Computed values

formula & symmetry & system & measured & functional & remark & result \\
\hline
rhombohedral CTaZr & R3m & - & - & DFT (PBEsol) & - & electronic density of states near the Fermi level (within about 0.2 eV) 0.628 states/eV per atom; mean Fermi speed 4.067 10⁵ m/s; G$_{VRH}$ 50.68 GPa; Hill Young's modulus E$_H$ 139.3 GPa; elastic stiffness c11 329.2 GPa; elastic stiffness c12 113.4 GPa \\
CoMn & Pm-3m & - & - & hybrid DFT (HSE06) & doubtful; without LO-TO splitting & highest Γ-point phonon frequency 249 1/cm \\
Cu2ZnSnS2Te2 & Fmm2 & at 8 GPa & - & DFT (PBEsol) & - & V/N 21 Å^3/atom \\
trigonal Al$_2$Co$_3$Ga & P-3m1 & - & - & TM & - & ΔH$_f$ -0.5 eV per atom \\
hexagonal GeSi$_2$Ta$_6$ & P-62m & - & - & hybrid DFT (HSE06) & - & computed band gap 0.0 eV \\
cubic aluminum monotelluride & Fm-3m & -0.75% uniaxial strain parallel to [001] & - & DFT (r2SCAN) & - & electronic density of states near the Fermi level (within about 0.2 eV) 0.432 states/eV per atom; mean Fermi speed 9.913 10⁵ m/s; ΔE vs. the undeformed cell 0.356 meV per atom; longitudinal stress in uniaxial tension (+) or compression (−) -0.724 GPa \\
Tl4SbBi3 & P-43m & - & - & AM05 & - & ΔH$_f$ 0.2 eV per atom \\
Cs3Ag3As2 & R-3m & - & - & DFT (LDA) & - & computed band gap 1.3 eV \\
W2IrCo & I4/mmm & - & - & PBEsol+DMFT & - & max. long-lived d moment (PM state) 0.089 Bohr magnetons; maximum short-time (τ = 0) d-shell moment 1.453 Bohr magnetons; quasi-particle mass in units of the bare band mass 1.128 \\
trigonal Cd$_3$MgS$_3$Se & P3m1 & pressurized to 3 GPa & - & hybrid DFT (HSE06) & - & lowest zone-centre optic mode frequency (negative when imaginary) 31.00 1/cm \\
tetragonal La$_2$P & I4$_1$/amd & - & - & optB88-vdW & - & electronic density of states near the Fermi level (within about 0.2 eV) 1.321 states/eV per atom \\
orthorhombic N$_2$SiSr & Cmce & - & N2SiSr (P21/c): optical gap = 4.2 eV (roughly, at an unstated temperature) & LAK & - & computed smallest valence-to-conduction band gap at the same k-point 3.349 eV \\